DFT results

Calculations on NbO₄Y (P2/c, monoclinic) (uniaxial [100] strain of +2.4%) with SOGGA yield an energy relative to the unstrained cell of 4.883 meV/atom and a uniaxial stress, positive in tension of 5.684 GPa. With r2SCAN+rVV10, we obtain for Te₂V (P-6m2, hexagonal) ((0001) in-plane biaxial strain of -1%) a volume of 26.6 Å³ per atom. In the lab, unstrained Te2V (C2/m) shows a volume of 24.47 Å³/atom (diffraction). With LDA, we obtain for Br₂CaHg (R-3m, rhombohedral) an elastic constant C44 of -1.21 GPa. Calculations on Ga₄InMgSe₈ (F-43m, cubic) with MACE-MPA-0 (machine-learned potential) yield a shear modulus (Hill average) of 12.69 GPa, a Young's modulus (Hill average) of 35.47 GPa, an elastic constant C11 of 61.05 GPa, an elastic constant C12 of 55.88 GPa, an elastic constant C44 of 31.02 GPa and a Poisson's ratio (Hill average) of 0.397. With GGA-PBEsol, we obtain for Al₃AsPSb (Cm, monoclinic) an energy of formation of -0.32 eV per atom. Calculations on Ca₂O₇V₂ (P-1, triclinic) (uniaxial [010] strain of +3%) with r²SCAN (remark: without LO-TO splitting) yield a top optical phonon of 928 cm⁻¹. With r²SCAN, we obtain for Ti3B2 (P4/mbm) an energy of formation of -0.63 eV per atom. Calculations on BInN₂ (P-4m2, tetragonal) ((110) in-plane biaxial strain of -0.75%) with EV93 yield a computed band gap of 0.98 eV. With GGA-PBEsol, we obtain for Ag₂S₃Si (Cc, monoclinic) (external pressure of 8 GPa) a computed band gap of 1.67 eV. With GGA-PBEsol, we obtain for Cs2TeI3Cl3 (Fmm2) a highest zone-centre vibration of the computed cell of 248.2 cm⁻¹. Calculations on BeCdHgTe₃ (Imm2, orthorhombic) with r²SCAN yield a volume of 30.7 Å³ per atom. With RPA@r2SCAN, we obtain for H₂SSc₂Se (P-3m1, trigonal) an energy of formation of -1.44 eV per atom. With HISS+SOC, we obtain for Ca₂Cd₂GeSi (Imma, orthorhombic) a volume of 23.6 Å³ per atom. With TM, we obtain for orthorhombic Cu₂GeSe₃ ((010) in-plane biaxial strain of -1%) a density of states within about 0.2 eV of the Fermi level of 0.125 states/eV per atom. Calculations on HfN₄NbRu₂ (P3m1, trigonal) with vdW-DF3-opt1 yield a density of states within about 0.2 eV of the Fermi level of 0.441 states/eV per atom. With r2SCAN+D3(BJ), we obtain for Ga₂In₂S₃Se (R3m, rhombohedral) a lowest optical phonon at the zone centre (negative if imaginary) of 20.70 cm⁻¹.